DFT results

Task: estimate the HSE result for Sn2ZnCd3O8 in Pm, #6.
Answer: calculated widest gap in the density of states around E_F 2.236 eV and calculated HOMO-LUMO gap 2.236 eV

Q: What does r²SCAN give for As substituting for Si (next to 4 Si) in SiSn in I-4 (1 in 15)?
A: The calculated widest gap in the density of states around E_F is 0.625 eV and the calculated HOMO-LUMO gap is 0.000 eV.

Task: estimate the HSE result for the neutral point defect Cd_Hg in HgCd3S3Se in Amm2, #38 (supercell size: 32 atoms).
Answer: calculated widest gap in the density of states around E_F 1.525 eV and calculated HOMO-LUMO gap 1.525 eV

Q: What does GGA-PBEsol give for S substituting for P in chalcopyrite CdGeP2 in I-42d (1 in 16)?
A: The calculated widest gap in the density of states around E_F is 0.572 eV and the calculated HOMO-LUMO gap is 0.000 eV.
As measured, undoped CdGeP2 (chalcopyrite, I-42d) has a band gap of 1.72 eV (298 K, direct).

Q: What does N12-SX give for PtN2 in Pa-3?
A: The calculated widest gap in the density of states around E_F is 2.897 eV and the calculated HOMO-LUMO gap is 2.897 eV.

Task: estimate the r²SCAN result for the point defect In_Pb (site 2 of 2) in Sn3Pb4Se7 in C2/m, #12 (sublattice concentration 1/12).
Answer: calculated widest gap in the density of states around E_F 0.289 eV and calculated HOMO-LUMO gap 0.000 eV

Q: What does HSE give for the point defect Mn_Cd (site 2 of 6) in ordered CdS0.875Se0.125 in Pmm2, #25 (sublattice concentration 1/16)?
A: The calculated widest gap in the density of states around E_F is 1.906 eV, the calculated HOMO-LUMO gap is 1.906 eV, the net spin magnetisation per cell is 5 μB and the highest spin moment of any atom is 4.493 μB.

Task: estimate the LDA+U result for the neutral point defect Vac_V in V2SrBa2O8 in R-3m, #166 (supercell size: 26 atoms) (remark: doubtful: the cell's symmetry or starting geometry may have kept it from a lower structure).
Answer: calculated widest gap in the density of states around E_F 0.711 eV and calculated HOMO-LUMO gap 0.000 eV

Task: estimate the r²SCANh result for the point defect Ru_Ag (site 2 of 2) in ZnAg2SiO4 in Pc, #7 (25% Ru-doped).
Answer: calculated widest gap in the density of states around E_F 1.714 eV, calculated HOMO-LUMO gap 1.714 eV, net spin magnetisation per cell 3 μB and highest spin moment of any atom 2.561 μB

Q: What does HSE give for the point defect Bi_Mg in Sn2ZnMgAs4 in I-4, #82 (sublattice concentration 1/5)?
A: The calculated widest gap in the density of states around E_F is 0.557 eV and the calculated HOMO-LUMO gap is 0.000 eV.

Task: estimate the BLYP result for a neutral S vacancy (next to 2 In and 1 Sc) in a sheet of ScInS3 (20-atom cell).
Answer: calculated widest gap in the density of states around E_F 1.005 eV and calculated HOMO-LUMO gap 1.005 eV

Task: estimate the HSE result for the neutral point defect V_N (site 3 of 8) in AlGaIn6N8 in Cm, #8 (supercell size: 32 atoms).
Answer: calculated widest gap in the density of states around E_F 1.648 eV and calculated HOMO-LUMO gap 0.000 eV

Task: estimate the SCAN result for GaInLi2Te4 in I-4, #82.
Answer: calculated widest gap in the density of states around E_F 1.894 eV and calculated HOMO-LUMO gap 1.894 eV

Task: estimate the GGA-PBEsol result for the neutral point defect V_Li (next to 3 As, 1 Li and 2 Na) in Li3NaCs2As2 in Pm, #6 (supercell size: 32 atoms).
Answer: calculated widest gap in the density of states around E_F 0.685 eV and calculated HOMO-LUMO gap 0.000 eV

Q: What does HSE give for the point defect Ga_Mo in scheelite-type MoBaO4 in I4_1/a, #88 (25% Ga-doped) (remark: doubtful: the cell may not be fully relaxed)?
A: The calculated widest gap in the density of states around E_F is 2.800 eV, the calculated HOMO-LUMO gap is 0.629 eV and the highest spin moment of any atom is 0.734 μB.
When undoped MoBaO4 (I41/a) is measured, the band gap is 4.43 eV (Urbach fit of absorption edge).

Task: estimate the MS-B86bl result for Ni2GeO4 in Fd-3m.
Answer: calculated widest gap in the density of states around E_F 1.746 eV and calculated HOMO-LUMO gap 1.746 eV

Task: estimate the LAK result for Al3In2Sc2N7 in R-3m, #166.
Answer: calculated widest gap in the density of states around E_F 2.029 eV and calculated HOMO-LUMO gap 2.029 eV

Q: What does DSH give for the point defect Zn_Bi in GaBiO3 in Pcca, #54 (sublattice concentration 1/8)?
A: The calculated widest gap in the density of states around E_F is 2.731 eV, the calculated HOMO-LUMO gap is 0.914 eV, the net spin magnetisation per cell is 1 μB and the highest spin moment of any atom is 0.249 μB.

Q: What does r²SCANh give for C substituting for B in Li2B2S5 in Cmcm (1 in 8)?
A: The calculated widest gap in the density of states around E_F is 1.736 eV, the calculated HOMO-LUMO gap is 1.736 eV, the net spin magnetisation per cell is 1 μB and the highest spin moment of any atom is 0.376 μB.

Q: What does r²SCAN+D3(BJ) give for SnS2 in R-3m, #166?
A: The calculated widest gap in the density of states around E_F is 1.706 eV and the calculated HOMO-LUMO gap is 1.706 eV.
Experimentally, SnS2 (P-3m1) has a band gap of 2.1 eV (n-type).

Task: estimate the rVV10 result for the neutral point defect Sn_S (site 1 of 8) in SnTi2ZrS8 in P3m1, #156 (supercell size: 36 atoms) (remark: doubtful: the moment doesn't fit the electron count, so bands are partly filled on this k-mesh).
Answer: calculated widest gap in the density of states around E_F 0.416 eV and calculated HOMO-LUMO gap 0.000 eV

Q: What does r²SCAN give for a neutral Au vacancy in HfAuAl in F-43m (48-atom cell)?
A: The calculated widest gap in the density of states around E_F is 0.360 eV and the calculated HOMO-LUMO gap is 0.000 eV.

Q: What does DD-RSH-CAM give for the neutral point defect Zn_i in Zn3Cd2S2Te3 in R3m, #160 (supercell size: 30 atoms)?
A: The calculated widest gap in the density of states around E_F is 1.714 eV and the calculated HOMO-LUMO gap is 1.714 eV.

Task: estimate the HSE result for a neutral Ga-on-B antisite in Ga3BNP3 in Amm2 (48-atom cell).
Answer: calculated widest gap in the density of states around E_F 0.499 eV and calculated HOMO-LUMO gap 0.499 eV